Computed values

AgAl [Fd-3m], (001) surface, 10.0 Å film; HISS; WF 4.4 eV
Rb$_{4}$Hg$_{2}$O(010) slab [C2/m], 10.6 Å slab; DFT (r2SCAN); avg. NN distance r$_{NN}$ 2.729 Å; z$_{max}$ − z$_{min}$ of the slab's atomic positions 10.03 Å; shortest nearest-neighbor distance 2.511 Å
TiSi$_{3}$C$_{4}$(010) slab [Cm], 7.8 Å slab; DFT (r2SCAN); γ$_{surf}$ 2.3 J m⁻²
TlAuSe [C2/m]; DFT (r2SCAN); unit-cell edge length a 10.74 Å; unit-cell parameter b 6.724 Å; lattice parameter c 5.561 Å
Co$_{3}$Pd$_{3}$HfGe$_{4}$ [Pm]; AM05 (remark: doubtful: it includes the strain energy of another functional's geometry); mixing energy relative to Co$_{6}$HfGe$_{4}$ and Pd$_{6}$HfGe$_{4}$ in the P-6m2 structure 43.48 meV/atom
Ba2Au2Sn [Immm], (100) surface, 9.5 Å film; hybrid DFT (HSE06) (remark: doubtful: it includes the strain energy of another functional's geometry); γ$_{surf}$ 0.6 J m⁻²
Mn$_{2}$Co$_{4}$Ga$_{2}$C, slab cut parallel to the (101) plane, thickness: approx. 8 Å, indexing: ordered cell; DFT (PBEsol); unit-cell edge length a 5.276 Å; unit-cell parameter b 8.710 Å; avg. NN distance r$_{NN}$ 2.019 Å; thickness between the outermost atoms 6.780 Å
orthorhombic WTe$_{2}$; r²SCAN+D3(BJ); theoretical band gap 0.0 eV; vs observed: WTe2 (1T' monolayer, Pmn21): band gap = 0.06 eV (monolayer, film, doped, ARPES)